Simulation summary

rhombohedral perovskite LaAlO3 by r2SCAN => unit-cell parameter a 5.368 Å, c 13.11 Å, calculated density 6.513 g/cc, mean NN distance 2.027 Å, shortest O–neighbor distance in the first coordination shell 1.903 Å, longest O bond length in the first coordination shell 1.903 Å; vs experimental value: a = 5.366, c = 13.109 Å (rhombohedral perovskite, single crystal, 300 K, hexagonal setting, single-crystal XRD), density 6.51 g/cm³ (rhombohedral perovskite)